First-principles data

Crystal	Space group	System	Functional	Calculated max. energy gap near E_F [eV]	Calculated occupied-unoccupied gap [eV]	lab value
Zn₄MgSe₅	I4̄	neutral selenium vacancy defect (next to 4 Zn), 30-atom host supercell	DD-PBE0	2.594	2.594	-
NaCuZrS3	Cmcm	Mn substituting for Cu, 1 in 6	r2SCAN+rVV10	0.600	0.000	undoped NaCuZrS3 (Cmcm): band gap 1.4 eV (powder, diffuse reflectance)